When PbO2 (I4_1/amd, No. 141) (-3% biaxial strain in the (100) plane) is calculated with LDA (remark: doubtful: the gap is so narrow that the bands may be crossed or inverted), the calculated bandgap is 0.1 eV. Experimentally, unstrained PbO2 (β, P42/mnm) has an optical gap of 1.7 eV.

When Sn2SSeTe2 (Pm, No. 6) is calculated with optB88-vdW, the DOS near EF (about ±0.2 eV) is 0.400 states/eV per atom.

We ran HSE on NiZrF6 (Fm-3m, No. 225) (+0.75% biaxial strain in the (001) plane) and found that its lowest q = 0 optical phonon frequency ν_opt (minus sign if imaginary) is 37.44 cm-1.

We ran mBEEF on Ti3Sn (Pm-3n, No. 223) and found that its formation enthalpy is -0.3 eV per atom.

When wurtzite BeTe (+1.2% biaxial strain in the (0001) plane) is calculated with N12-SX, the calculated minimum vertical band gap is 3.330 eV. Experimentally, unstrained BeTe (F-43m) has a smallest direct gap of 4.1 eV (298 K).

When Ti5Si (R32) is calculated with HSE, the lowest q = 0 optical phonon frequency ν_opt (minus sign if imaginary) is 131.6 cm-1.

When ZrSc2Fe3Pt6 (C2/m, No. 12) is calculated with PET-OMat-S (machine-learned potential), the VRH shear modulus G is 72.70 GPa, the Hill Young's modulus EH is 185.7 GPa, the maximum zone-centre phonon frequency ω_max of the modelled cell is 257.7 cm-1, the enthalpy of mixing ΔH_mix from the P4/mmm end members ScFePt2 and ZrFePt2 is -0.025 meV atom⁻¹, the Poisson's ratio (Voigt–Reuss–Hill average) is 0.277 and the polycrystalline longitudinal sound velocity is 4.172 km s⁻¹.

When β-Al2TiO5 (Cmcm, No. 63) (+1.5% biaxial strain in the (100) plane) is calculated with r²SCAN, the length of lattice vector a is 3.547 Å, the cell length b is 9.487 Å, the cell parameter along the c axis is 9.816 Å, the calculated density is 3.656 g/cm3, the mean distance to the closest neighbouring atom is 1.853 Å and the minimum first-shell coordination distance d_min of O is 1.840 Å. Measurements on Al2TiO5 (pseudobrookite, Cmcm) find a = 3.6 Å (Cmcm setting, single-crystal X-ray diffraction, on the paper's own axes). Measurements on unstrained Al2TiO5 (tielite (pseudobrookite type), Cmcm) find a density of 3.73 g/cm³.

We ran HSE on ThSi2-type BaGe2 and found that its DOS near EF (about ±0.2 eV) is 0.311 states/eV per atom.

When Ca2MoO5 (C2, No. 5) is calculated with GGA-PBEsol, the formation enthalpy is -2.7 eV per atom.

When Sr2In2PAs (P-6m2, No. 187) (on the lattice of Sr2Au2PAs) is calculated with GGA-PBEsol (remark: without LO-TO splitting), the highest phonon wavenumber at q = 0 (without LO–TO splitting) is 288 cm-1.

When TaMo2N (C2/m, No. 12) is calculated with rev-vdW-DF2, the volume is 14 Å³/atom.

We ran r2SCAN+SOC on Ga4AlAs2Sb3 (Imm2, No. 44) (remark: doubtful: it includes the strain energy of another functional's geometry) and found that its formation enthalpy is -0.3 eV per atom.

When Ba6Bi2SbBr3 (C2/m, No. 12) is calculated with r²SCAN, the maximum zone-centre phonon frequency ω_max of the modelled cell is 112.4 cm-1 and the enthalpy of mixing ΔH_mix from the R-3m end members Ba2SbBr and Ba2BiBr is 0.245 meV atom⁻¹.

When InGa3PBi3 (Pmm2, No. 25) is calculated with PET-OMat-S (machine-learned potential), the lowest q = 0 optical phonon frequency ν_opt (minus sign if imaginary) is 21.26 cm-1.

When CsRb2CeCl6 (R3, No. 146) is calculated with GGA-PBEsol (remark: without LO-TO splitting), the highest phonon wavenumber at q = 0 (without LO–TO splitting) is 244 cm-1.